Within PBEsol, LuNaS2 (#166) is found to have a unit cell dimension a of 3.852 Å and a c-axis length of 19.76 Å. In the lab, it shows a = 3.891 Å (X-ray diffraction).
Within PBEsol, a Mn-on-Fe substitution in full-Heusler AlFe2Ta (#225) (sublattice concentration 1/16) is found to have a unit cell dimension a of 5.849 Å, a mean dopant–neighbour distance over the 8 closest atoms of 2.529 Å and a change in average atomic volume of 0.121 %.